BaTiO3 (Pm-3m), on the lattice of PbTiO3 by MACE-MPA-0 (machine-learned potential) → aggregate compressional wave velocity V_P 7.737 km s⁻¹, polycrystalline transverse sound velocity 4.430 km s⁻¹, Debye temperature Θ_D from the average sound velocity 630.4 K [lab value: unstrained BaTiO3 (P4mm): longitudinal speed of sound = 5470 m/s, or 5.47 km/s (298 K, poled ceramic, along poling axis, constant D (piezoelectrically stiffened)), transverse speed of sound = 3160 m/s (298 K, poled ceramic, constant D)]
cubic zirconia by PBEsol → aggregate compressional wave velocity V_P 7.987 km s⁻¹, polycrystalline transverse sound velocity 4.186 km s⁻¹, Debye temperature Θ_D from the average sound velocity 629.9 K [lab value: ZrO2 (phase not stated): longitudinal speed of sound = 7020 m/s (ceramic, sample density 5.70 g/cm3), transverse speed of sound = 3.66 km/s (ceramic, sample density 5.70 g/cm3)]
Ti₃InC (Pm3̄m, cubic), lattice fixed to that of Sc₃InC by MACE-MPA-0 (machine-learned potential) → aggregate compressional wave velocity V_P 4.624 km s⁻¹, polycrystalline transverse sound velocity 2.764 km s⁻¹, Debye temperature Θ_D from the average sound velocity 343.0 K
bcc Fe (Im-3m) by PET-OMat-S (machine-learned potential) → aggregate compressional wave velocity V_P 5.326 km s⁻¹, polycrystalline transverse sound velocity 3.162 km s⁻¹, Debye temperature Θ_D from the average sound velocity 463.3 K [lab value: longitudinal speed of sound = 5.85 km/s (293 K, isotropic solid), transverse speed of sound = 3.2 km/s (isotropic average), Debye temperature = 453 K (calorimetric, fitted to heat capacity curve)]
zinc-blende ZnS by CHGNet 0.3.0 (machine-learned potential) → aggregate compressional wave velocity V_P 4.387 km s⁻¹, polycrystalline transverse sound velocity 1.982 km s⁻¹, Debye temperature Θ_D from the average sound velocity 244.3 K [lab value: longitudinal speed of sound = 5.51 km/s (β), transverse speed of sound = 2.776 km/s (295 K, Voigt-Reuss-Hill average of measured elastic constants), Debye temperature = 310 K (sphalerite)]
α-cesium lead iodide (Pm3̄m, cubic) by PET-OMat-S (machine-learned potential) → aggregate compressional wave velocity V_P 2.276 km s⁻¹, polycrystalline transverse sound velocity 1.191 km s⁻¹, Debye temperature Θ_D from the average sound velocity 106.1 K
PdAu₃ (Pm3̄m, cubic), lattice fixed to that of NiAu₃ by EAM (force field) → aggregate compressional wave velocity V_P 3.834 km s⁻¹, polycrystalline transverse sound velocity 1.582 km s⁻¹, Debye temperature Θ_D from the average sound velocity 213.3 K
B2 LiMg by PET-MAD-S 1.6 (machine-learned potential) → aggregate compressional wave velocity V_P 6.026 km s⁻¹, polycrystalline transverse sound velocity 3.432 km s⁻¹, Debye temperature Θ_D from the average sound velocity 417.1 K